Calculated properties

r2SCAN+D3(BJ) gives NbReSe4 (niobium rhenium selenide) in Pm an average Re-site bond length (6 nearest neighbors) of 2.517 angstrom.
DFT-r2SCAN predicts that TiPdPb in F-43m has an electron effective mass of 0.91 m_0.
rVV10 predicts that MgZnPt6 in Fm-3m (-2.4% biaxial strain in the (111) plane) has a N(E) within ~0.2 eV of E_F of 0.924 states/eV per atom, a ΔE vs. the undeformed cell of 21.28 meV per atom and a mean biaxial stress (tension positive) of -9.632 GPa.
DFT-PBEsol predicts that the La-Ni compound La2Ni3 in P-3m1 has a volume per atom of 21.8 Å^3/atom. Measurements on La2Ni3 (Cmce) find a volume of 19.68 Å³/atom (diffraction).